compound; symmetry; case; expt.; functional; remark; result
ZnAl2O4 spinel; Fd-3m, #227; -; highest zone-centre phonon 758 cm⁻¹ (single crystal, Raman); rev-vdW-DF2; without LO-TO splitting; highest optical phonon frequency at Γ 749 cm⁻¹
Mo2N; I4_1/amd, #141; -; a = 4.204 Å (β, tetragonal); revTPSS; -; "a-axis lattice constant 4.232 Å; c 7.965 Å"
rutile FeF2; P4_2/mnm, #136; -; C33 173.2 GPa (298 K); r²SCAN+U; -; "single-crystal elastic constant C33 176 GPa; single-crystal elastic constant C44 34.3 GPa; single-crystal elastic constant C66 82.0 GPa"
B1 NaF; -; -; a = 4.62 Å (298 K); vdW-DF2; -; a-axis lattice constant 4.675 Å
alpha-GdC2; -; -; -; AM05; -; spin contribution to the Gd magnetic moment 6.80 Bohr magnetons
monoclinic NiP2; -; -; a = 6.374, b = 5.616, c = 5.629 Å (single crystal, 100 K, single-crystal X-ray diffraction, on the paper's own axes); PBEsol; -; "a-axis lattice constant 6.339 Å; b-axis lattice constant 5.566 Å; angle between the a and c axes 119.70 °"
KLuW2O8; C2/c; -; a = 10.576, b = 10.214, c = 7.487 Å (single crystal, single-crystal X-ray diffraction, on the paper's own axes); r²SCAN+rVV10; -; "a-axis lattice constant 10.542 Å; b-axis lattice constant 10.196 Å; c 7.450 Å; angle between the a and c axes 130.65 °"
zinc-blende BeSe; F-43m, #216; -; smallest direct gap 5.5 eV (zincblende, direct gap at zone centre); MS2; -; calculated minimum vertical gap between the valence and conduction bands 5.18 eV
xenotime YPO4; I41/amd; -; -; HSEsol; the highest polar mode's; ωTO(Γ) 1090 cm⁻¹
L10 FePt; P4/mmm; -; ordered moment 2.8 μB (for Fe, by neutron diffraction, on a bulk sample); PBE; -; spin contribution to the Fe magnetic moment 2.98 Bohr magnetons
NaAl11O17; P63/mmc; -; -; r²SCAN+rVV10; -; cohesive energy 6.40 eV per atom
rhombohedral PrAlO3; -; -; -; LDA; of the electrons alone, at long wavelengths; "refractive index (RI) 2.16; n_max − n_min 0.0223"
CsSCN; Pnma, #62; -; volume 26.31 Å³/atom (diffraction); vdW-DF-cx; -; average volume per atom 25.7 Å³ per atom
cubic KTaO3; -; geometry optimized with r2SCAN; smallest direct gap 4.35 eV (single crystal, spectroscopic ellipsometry); LC-ωPBE; -; calculated minimum vertical gap between the valence and conduction bands 9.46 eV
L12 HfRh3; -; -; -; optB86b-vdW; -; E_form -0.75 eV per atom
CrOCl; Pmmn, #59; -; -; r²SCAN+D3; -; "orientation-averaged shear modulus G 34.2 GPa; isotropic modulus of elasticity E 83.0 GPa; isotropic Poisson ratio ν 0.212; single-crystal elastic constant C11 192 GPa; single-crystal elastic constant C12 34.8 GPa; single-crystal elastic constant C13 14.4 GPa"